Calculated properties

HSEsol gives AlLu2Si2 (space group Immm) (using the Hf2AlSi2 cell parameters) a calculated band gap of 0.00 eV.

AM05 gives CoPt2Al4 (space group R-3m) a formation energy of -0.87 eV per atom.

DFT-HSE06 gives Ba2Sb (space group Fm-3m) a volume of 46.5 Å³ per atom.

r2SCAN-L predicts that SrCa2PbTe3Se (space group Pm) (remark: doubtful) has a mean electron effective mass of 0.31 electron masses.

DFT-r2SCAN predicts that PbSn3Co2 (space group Fmm2) has a volume of 18.7 Å³ per atom.

DFT-HSE06 gives AgLaBaS3 (space group Cmcm) (remark: without LO-TO splitting) a highest zone-center phonon frequency of 269 cm⁻¹.

DFT-r2SCAN gives half-Heusler HfCoBi (space group F-43m) (remark: without LO-TO splitting) a highest zone-center phonon frequency of 219 cm⁻¹.

PET-MAD-S 1.6 (machine-learned potential) predicts that ordered Mo0.75W0.25O3 (space group Cm) has a highest zone-centre vibration of the computed cell of 995.4 cm⁻¹.

DFT-PBEsol gives Pd5Cd (space group P2/m) (remark: doubtful: it relaxed to a cell whose proportions differ from the given one's by over 8%) a density of states within about 0.4 eV of the Fermi level of 1.049 states/eV per atom and a highest zone-centre vibration of the computed cell of 221.6 cm⁻¹.

DFT-r2SCAN gives sulvanite-type NbCu3Te4 a volume of 26.5 Å³ per atom.

SevenNet-0 (machine-learned potential) predicts that TaScCa2O6 (space group P4/mmm) has a lowest optical phonon at the zone centre (negative if imaginary) of -223.6 cm⁻¹.

vdW-DF2 gives Hg3As2I2 (space group C2/m) a volume of 37.7 Å³ per atom.

HSE03+SOC predicts that ScTa5 (space group Cmmm) has a density of states within about 0.2 eV of the Fermi level of 1.142 states/eV per atom.

r2SCAN+SOC gives ordered Al0.5Ga0.5 (space group Cm) a volume of 22.1 Å³ per atom.

HISS predicts that KLu2FeSe6 (space group R-3) has a largest spin moment on one atom of 3.596 μB.

PET-OMat-S (machine-learned potential) gives InCuMg (space group F-43m) a shear modulus (Hill average) of 17.86 GPa, a Young's modulus (Hill average) of 48.64 GPa, an elastic constant C11 of 86.51 GPa, an elastic constant C12 of 44.63 GPa, an elastic constant C44 of 16.06 GPa and a Poisson's ratio (Hill average) of 0.362.

HSE03 predicts that CrHf2N (space group R-3m) has a density of states within about 0.2 eV of the Fermi level of 0.373 states/eV per atom, a spin polarisation near the Fermi level of 3.09 % and a largest spin moment on one atom of 4.195 μB.

DFT-PBEsol gives ordered ScP0.25As0.75 (space group Cmmm) (under uniaxial strain of +1.5% in the [010] direction) a lowest optical phonon at the zone centre (negative if imaginary) of 112.8 cm⁻¹.

DFT-PBEsol gives Zn2Mg2Sr (space group I4/mmm) a lowest optical phonon at the zone centre (negative if imaginary) of 98.51 cm⁻¹, a resistivity from phonons at 300 K (in the basal plane) of 10.66 μΩ cm, a resistivity from phonons at 300 K (along c) of 9.701 μΩ cm, an electron-phonon coupling constant λ of 0.360 and an electrons' mean free path at 300 K of 10.11 nm.

SCAN gives VGeSb (space group I4mm) (using the VGeAs cell parameters) a density of states within about 0.2 eV of the Fermi level of 0.292 states/eV per atom and a mean Fermi velocity of 3.294 10⁵ m/s.

DFT-PBEsol predicts that TaO (space group P4/nmm) (-1.2% uniaxial strain along [001]) has a volume of 11.2 Å³ per atom. Experimentally, unstrained TaO (Fm-3m) has a volume of 10.50 Å³/atom (diffraction).

r2SCAN+D3(BJ) predicts that ScAg2NaCl6 (space group R-3) (under uniaxial strain of -2% in the [1-100] direction) has a calculated band gap of 3.27 eV.

DFT-r2SCAN gives Ge5Si (space group P3m1) (under uniaxial strain of +1.6% in the [0001] direction) a volume of 22.6 Å³ per atom.

DFT-r2SCAN gives W2Ti3Si2C7 (space group R3m) a formation energy of -0.05 eV per atom.